rock-salt GaTe in Fm-3m by optB88-vdW (remark: without LO-TO splitting) -> highest zone-center phonon 72 cm-1 [observed: GaTe (C2/m): highest zone-centre phonon 284 cm⁻¹ (Raman scattering)]
Bi₄S₄Br₂ICl in Fmm2 by HSE06+D3 -> density 5.461 g/cm³, mean distance to the nearest neighbour 2.824 Å, lattice constant a 8.251 Å, lattice constant b 11.04 Å, lattice constant c 17.18 Å, mean distance from I to its 2 nearest neighbours 3.070 Å
La₂Zr₂O₅Te₂ in I4/mmm, under 12 GPa by DFT-HSE06 -> volume 18.3 Å³/atom
Sr₂Zn₃Ge in Pmm2 by DFT-HSE06 (remark: without LO-TO splitting) -> highest zone-center phonon 208 cm-1
VIrSb in F4̄3m, under 2.5 GPa by DFT-r2SCAN -> magnetic moment 0.33 μB/atom
Cs₂MgI₃Br in Immm by DFT-PBEsol -> bulk modulus 15 GPa
gamma-TiAl in P4/mmm, -3% uniaxial strain along [001] by PET-MAD-S 1.6 (machine-learned potential) (remark: without LO-TO splitting) -> highest zone-center phonon 344 cm-1
NaAg₃Br₃I in P4/mmm by PBE0 -> bulk modulus 32 GPa